Simulation summary

A-type Pr2O3 was studied in r²SCAN0, where its lattice parameter along the a axis equals 3.881 angstrom and its c-axis length equals 6.060 angstrom. As measured, it has a = 3.851, c = 5.996 Å (hexagonal La2O3 type).
hexagonal Be [P63/mmc, No. 194] was studied in HSEsol, where its lattice parameter along the a axis equals 2.259 angstrom and its c-axis length equals 3.541 angstrom. Experimentally, it has a = 2.286, c = 3.583 Å (hexagonal, 298 K).
Within MS2, orthorhombic cesium mercury selenide Cs2HgSe2 [Pbam, No. 55] is found to have a lattice parameter along the a axis of 8.328 angstrom, a b lattice parameter of 10.445 angstrom and a c-axis length of 4.790 angstrom. Measurements on Cs2HgSe2 (Pbam) find a = 8.185, b = 10.33, c = 4.711 Å (single crystal, 100 K, single-crystal X-ray diffraction, on the paper's own axes).
Ir3Ge7-type Mo3Sb7 was studied in BLYP, where its lattice parameter along the a axis equals 9.881 angstrom. When it is measured, a = 9.568 Å (polycrystal, diffraction).